We ran HSE06@PBE on B2 KI and found that its calculated E_gap is 4.11 eV. When KI (B1 (NaCl-type), Fm-3m) is measured, the band gap is 6.2 eV. We ran DFT-PBEsol on Zr2MgN3Cl [P4/mmm] and found that its volume per atom is 13.5 Å³ per atom. When InGaN2 [Pna21] is calculated with DFT-PBEsol, the calculated Eg (direct) is 0.560 eV. In experiments on In0.5Ga0.5N (alloy, wurtzite, P63mc), the band gap is 1.75 eV (film, 295 K, optical absorption). When Pb3Zr2TiO9 [Pm] (-1% biaxial strain in the (001) plane) is calculated with DFT-PBEsol, the longest O bond length in the first coordination shell is 2.219 Å and the strain perpendicular to the (001) plane is 1.298 %. We ran DFT-r2SCAN on CoF2 [P42/mnm] (-3.6% biaxial strain in the (001) plane) and found that its volume per atom is 11.1 Å³ per atom. Experiment gives unstrained CoF2 (P42/mnm) a volume of 11.68 Å³/atom (diffraction). When CoMoTi [Ima2] is calculated with RPBE, the electronic density of states near the Fermi level (within about 0.2 eV) is 1.034 states/eV per atom. We ran DFT-PBE on ordered Sc0.5In0.5N [Cm] (sheared by +3.6% between the [001] and [010] axes) and found that its avg. NN distance rNN is 2.127 Å, its shortest N–X distance (X in the first shell) is 2.103 Å and its longest N bond length in the first coordination shell is 2.205 Å. We ran DFT (LDA) on rock-salt VN [Fm-3m] and found that its volume per atom is 8.3 Å³ per atom. Measurements on it find a volume of 8.82 Å³/atom (293 K, diffraction). When MgGePAs [R3m] is calculated with revTPSS (remark: doubtful: it includes the strain energy of another functional's geometry), the E_form is -0.11 eV atom⁻¹. When ordered ZnS0.75Se0.25 [Pm] (uniaxially strained by +1.5% along [001]) is calculated with mBJ, the hole effective mass (harmonic mean over directions) is 0.586 m₀. We ran DFT-PBEsol on a 2D slab of VHfSe4 and found that its WF is 5.35 eV. When PtTaGe [P4/nmm] (at a pressure of 2 GPa) is calculated with DFT-r2SCAN, the volume per atom is 16.8 Å³ per atom. We ran DFT-PBEsol on ordered WGe0.5Si1.5 [Cm] (uniaxially strained by +1% along [001]) and found that its electronic density of states near the Fermi level (within about 0.2 eV) is 0.115 states/eV per atom, its elastic strain energy is 1.537 meV per atom and its tension-positive uniaxial stress is 3.620 GPa. When NbMoSe4 [P-6m2] is calculated with PBE+D3(BJ), the density is 6.849 g cm⁻³, the avg. NN distance rNN is 2.561 Å, the a is 3.349 Å, the c-axis length is 12.60 Å and the mean distance between the niobium site and the 6 closest atoms is 2.580 Å. We ran DFT-PBEsol on ordered Mg0.75Zn0.25O [Pm-3m] and found that its calculated Eg (direct) is 3.371 eV. When ordered MgS0.75Te0.25 [Pm] (uniaxially strained by +0.75% along [010]) is calculated with PW91, the calculated E_gap is 2.18 eV. When D022 Ga3Ta is calculated with DFT-PBEsol, the density is 10.52 g cm⁻³, the avg. NN distance rNN is 2.671 Å, the a is 3.777 Å, the c-axis length is 8.633 Å and the mean distance between the gallium site and the 12 closest atoms is 2.802 Å. In experiments on it, a = 3.796, c = 8.704 Å (D022). When AlInZn [P4mm] is calculated with DFT (LDA) (remark: doubtful), the ⟨vF⟩ is 9.820 10⁵ m/s. We ran DFT-PBEsol on Fe3O4 [Fd-3m] (+1.6% (110) biaxial strain, out-of-plane dimension fixed) (remark: not the ground state) and found that its net magnetic moment μ is 0.86 Bohr magnetons per atom. In the lab, unstrained Fe3O4 (Fd-3m) shows a saturation moment per atom of 0.586 μB (approximate). When ordered SrHf0.5Ti0.5O3 [Amm2] is calculated with DFT-PBE, the longest O bond length in the first coordination shell is 2.083 Å. When AlY5N6 [P31m] is calculated with DFT-PBEsol, the calculated Eg (direct) is 1.589 eV. We ran CHGNet 0.3.0 (machine-learned potential) on SbVO4 [Cmmm] and found that its volume per atom is 11.6 Å³ per atom. When PbAg2PBr [Cmmm] is calculated with DFT (LDA), the lowest ω_opt(Γ) (< 0 if imaginary) is -169.2 1/cm. We ran MACE-MPA-0 (machine-learned potential) on Pb2SiC [R3m] (remark: doubtful: it relaxed to a cell whose proportions differ from the given one's by over 8%; without LO-TO splitting) and found that its top zone-centre optical mode is 691 1/cm. When ordered Ge0.9Si0.1 [R3m] is calculated with PBE0 (remark: doubtful: the k-mesh, or the interpolation on it, may be too coarse), the calculated Eg (direct) is 1.365 eV. When ordered In0.5Ga0.5S [P-6m2] is calculated with r2SCAN+D3(BJ), the me* is 0.20 m₀. When CaPbF4 [R-3m] (+2% biaxial strain in the (0001) plane) is calculated with GW (G₀W₀@PBE), the calculated Eg (direct) is 7.369 eV. When ordered Hf0.5Zr0.5Nb2 [F-43m] (at the lattice parameters of HfZrW4) is calculated with DFT-PBEsol, the electronic density of states near the Fermi level (within about 0.2 eV) is 1.545 states/eV per atom. When cubic SrTiO3 [Pm-3m] (started as Pmmm) is calculated with rigid-ion Morse (force field), the total energy with respect to the P4mm structure is 0.00 meV per atom. When ordered Hf0.75Zr0.25O2 [P-4m2] ((110)-plane biaxial strain: +1.6%) is calculated with PET-OMat-S (machine-learned potential), the volume per atom is 11.6 Å³ per atom. When β-Si3N4 (+2.25% (11-20) biaxial strain, out-of-plane dimension fixed) is calculated with DFT-PBEsol, the hole effective mass (harmonic mean over directions) is 1.007 m₀, the elastic strain energy is 18.28 meV per atom and the mean in-plane stress σ∥ (positive = tensile) is 12.06 GPa. When Sn3TiS5Se3 [P3m1] (uniaxially strained by +2.4% along [1-100]) is calculated with PBE+D3(BJ) (remark: doubtful: the cells may differ in a second way, such as a distortion that only some of them made, so their differences needn't come from the stated change), the avg. NN distance rNN is 2.571 Å.